Simulation summary

1. Ba2MnMoO6 (Fm-3m), (001)-plane biaxial strain: +4.5%: PBEsol total magnetic moment per atom 0.41 μB per atom
2. ferroelectric lithium tantalate (R3c): PBEsol (remark: without LO-TO splitting) maximum zone-center phonon frequency (no LO-TO splitting) 906 cm^-1
3. In2GaN3 (Cc): PBEsol volume per atom 14.0 A^3/atom
4. hexagonal close-packed platinum: PBE+SOC (remark: doubtful) density of states within about 0.2 eV of the Fermi energy 1.671 states/eV per atom
5. Cd2OS (P3m1), (0001) biaxial strain, ε_∥ = +3.6%, ε_⊥ = 0: PBEsol mean nearest-neighbour distance 2.314 Å, shortest Cd–neighbor distance in the first coordination shell 2.200 Å, maximum distance from Cd to its first-shell neighbors 2.568 Å
6. ScSbSe2Te, 2D sheet: r2SCAN+D3(BJ) (remark: without LO-TO splitting) maximum zone-center phonon frequency (no LO-TO splitting) 262 cm^-1
7. MgNd (P4/mmm), (001)-plane biaxial strain: -2%: PBEsol volume per atom 28.8 A^3/atom; vs measured: unstrained MgNd (Pm-3m): volume = 28.96 Å³/atom (diffraction)
8. TiSnTe4 (P3m1): rev-vdW-DF2 density of states within about 0.2 eV of the Fermi energy 0.599 states/eV per atom
9. PdSO (R3m): rev-vdW-DF2 volume per atom 16.3 A^3/atom
10. RbBa4Sb3O (I4/mcm), on the lattice of KBa4Sb3O: PBE mean nearest-neighbour distance 2.876 Å, Rb-site bond length averaged over the 4 nearest neighbours 3.588 Å
11. MgZnGe2O6 (R3): PBEsol harmonic mean of the directional hole effective masses 2.192 m_e, G_H 80.64 GPa, polycrystalline Young's modulus (Hill) 210.1 GPa, elastic stiffness c11 353.9 GPa, elastic stiffness c12 147.0 GPa
12. HfTeS2, 2D sheet: LDA (remark: doubtful) density of states within about 0.2 eV of the Fermi energy 0.063 states/eV per atom